DFT results

According to LAK, RuOs3Al4 (space group Im-3m) has a volume per atom of 13.6 Å³ per atom. According to LDA, Cu3Au-type Rh3Hf has a volume per atom of 14.5 Å³ per atom. Experiment gives Rh3Hf (Pm-3m) a volume of 14.96 Å³/atom (diffraction). At the PBEsol level, cubic K2SiF6 (space group Fm-3m) (pressure: 12 GPa) shows a volume per atom of 11.3 Å³ per atom. Experiment gives K2SiF6 (Fm-3m) at ambient pressure a volume of 14.95 Å³/atom (298 K, diffraction). At the MACE-MPA-0 (machine-learned potential) level, Zn2SeTe (space group P-4m2) (biaxial ε_∥ = -3.6%, (001) plane) shows a volume per atom of 25.9 Å³ per atom. According to PBEsol, HfTaVC2 (space group R3m) has a volume per atom of 12.2 Å³ per atom. According to PET-OMat-S+D3(BJ) (machine-learned potential), PbFCl-type LaSF has a volume per atom of 18.7 Å³ per atom. Experimentally, LaSF (P4/nmm) has a volume of 19.09 Å³/atom (diffraction). According to TPSS, PbAg (space group P4/mmm) has a volume per atom of 23.4 Å³ per atom. According to PBEsol, Zn2MgTe3 (space group I-4m2) has a volume per atom of 29.7 Å³ per atom. At the PET-OMAD-S (machine-learned potential) level, SnSi3 (space group P-4m2) shows a volume per atom of 23.2 Å³ per atom. According to PET-MAD-S 1.6+D3(BJ) (machine-learned potential), BiK2Cs (space group Fm-3m) has a volume per atom of 40.1 Å³ per atom. According to rigid-ion Morse (force field), Zn2MgO3 (space group I4/mmm) (-1.5% axial strain in the [001] direction) has a volume per atom of 9.1 Å³ per atom. At the PBEsol level, α-NaFeO2-type BiKS2 shows a volume per atom of 26.6 Å³ per atom. When it is measured, the volume is 27.18 Å³/atom (293 K, diffraction).